DFT results

Crystal & Space group & System & Theory & Volume [Å³/atom] & measured \\
\hline
MgCoO2 & Cm & - & PET-OMat-S (machine-learned potential) & 12.3 & - \\
CdZnO2 & Pmc21 & - & SevenNet-l3i5 (machine-learned potential) & 14.6 & - \\
SnGeSi4N8 & Pm & -1.5% biaxial strain in the (001) plane & PET-MAD-S 1.6 (machine-learned potential) & 11.5 & - \\
β-tungsten diphosphide & - & (100) in-plane biaxial strain of +1% & DFT-PBE & 15.1 & unstrained WP2 (Cmc21): volume = 14.64 Å³/atom (diffraction) \\